Simulation summary

When tetragonal Ni2CuIn (No. 139) is calculated with RPA on RPBE's orbitals, for r²SCAN's lowest face, the E_surf (RPA) is 1.62 J m-2.

We ran r2SCAN on rhombohedral Sr2CuSi (No. 160) and found that its mean atomic volume is 31.7 Å³/atom.

We ran r²SCAN+U+rVV10 on monoclinic V2O3 and found that its mean atomic volume is 10.1 Å³/atom. Experiment gives it a volume of 10.01 Å³/atom (diffraction).

We ran r²SCAN+rVV10 on chalcopyrite-type ZnSnSb2(101) surface (remark: may be polar) and found that its specific surface energy is 0.72 J m-2.

When Ca3MoO6 (P21/c) is calculated with r2SCAN, the ρ_calc is 4.06 g/cm³, the decomposition energy ΔE_d (compound minus competing phases) is 8 meV atom⁻¹ and the cohesive energy E_c is 5.83 eV/atom.

We ran r2SCAN on a neutral missing N atom in tetragonal KNa2BN2 (No. 139) (N-rich chemical potentials) and found that its formation energy E_f is 3.91 eV.

When monoclinic Si6O11(C4H10N2)(OH)2 (No. 15) (gap: HSE06, wavelength: 589, thickness: 500) is calculated with an independent-particle absorption spectrum (r²SCAN, shifted to HSE06's gap), the computed energy of the absorption threshold above the fundamental gap is 1.27 eV, the refractive index n (λ = 589 nm) is 1.48 and the optical anisotropy Δn (589 nm) is 0.011.

We ran r²SCAN+rVV10 on NiAs-type ZrTe (P63/mmc) and found that its shear modulus of elasticity is 60 GPa and its E is 150 GPa.

We ran r2SCAN on monoclinic K3AlO3 (No. 12) and found that its ΔH_f is -2.18 eV/atom.

We ran r²SCAN+rVV10 on tetragonal ZrIn(100) surface (No. 123) and found that its vacuum work function is 4.29 eV.

When orthorhombic Sc6Cu2In (No. 71) is calculated with r2SCAN, the mean atomic volume is 21.2 Å³/atom.

We ran r²SCAN+rVV10 on rhombohedral ordered Ba0.5Ca0.5Te (No. 166) and found that its magnetic moment is 0.00 μ_B/atom.

We ran r²SCAN+rVV10 on monoclinic Na2Gd2Sb2Se9 (No. 12) (remark: the magnetic order is undecided) and found that its site magnetic moment (max.) is 7.00 Bohr magnetons, its magnetization is 0.00 T and its energy gain of the FM state over the most stable alternative spin configuration is -2 meV per magnetic atom.

When sulvanite Cu3NbTe4 (No. 215) is calculated with derived from a search for surface states (r²SCAN+rVV10), the semi-local surface gap normalised to the bulk value, E_g,surf/E_g,bulk is 95 %.

When the (010) surface of MgSbF5 (P21/c) is calculated with r²SCAN+rVV10, the specific surface energy is 0.42 J m-2.

We ran HSE06 on orthorhombic Ti3GeO8 (No. 21) and found that its ΔH_f is -2.81 eV/atom.

We ran r2SCAN on monoclinic Sr3Cu2In3 (No. 12) and found that its incompressibility is 36 GPa.

We ran r²SCAN+U on orthorhombic IrVO5 (No. 62) and found that its site magnetic moment (max.) is 0.37 Bohr magnetons, its magnetization is 0.00 T, its abs(P(E_F)) is 0.00 % and its energy gain of the FM state over the most stable alternative spin configuration is -13 meV per magnetic atom.

We ran r2SCAN on tetragonal Au2RhIn (No. 99) and found that its surface energy for the energetically favored orientation and termination is 0.72 J m-2 and its Φ (lowest-energy face, lowest-energy termination) is 4.85 eV.

When orthorhombic AlIrO4(010) surface (No. 65) is calculated with r2SCAN, the vacuum work function is 6.55 eV.

We ran r²SCAN+U on orthorhombic Mn2V3O8 (No. 29) and found that its shear modulus of elasticity is 47 GPa and its E is 128 GPa.

When a neutral O vacancy in Sr5Nb5O17 (Pnnm) (O-rich) is calculated with r2SCAN, the formation energy E_f is 5.74 eV.

We ran HSE06 with spin-orbit coupling where it matters, at 300 K on tetragonal BeAl2SiN4 (No. 121) and found that its electron density-of-states effective mass (HSE06) is 0.38 m_e.

When cubic MgAu7 (No. 225) is calculated with r²SCAN+rVV10, the shear modulus of elasticity is 21 GPa and the E is 60 GPa.